When antiperovskite Mg3NSb is calculated with PBEsol, the calculated minimum direct band gap is 0.954 eV. When Mg3NSb (Pm-3m) is measured, the smallest direct gap is 1.3 eV (film, 295 K, optical absorption onset).
We ran OFR2 on MgZn3S4 (space group P-43m) (under biaxial strain of -1.5% in the (001) plane) and found that its calculated band gap E_g is 2.5 eV. Experimentally, Zn0.75Mg0.25S (alloy, P63mc) has a band gap of 3.95 eV (film, 300 K, optical transmission).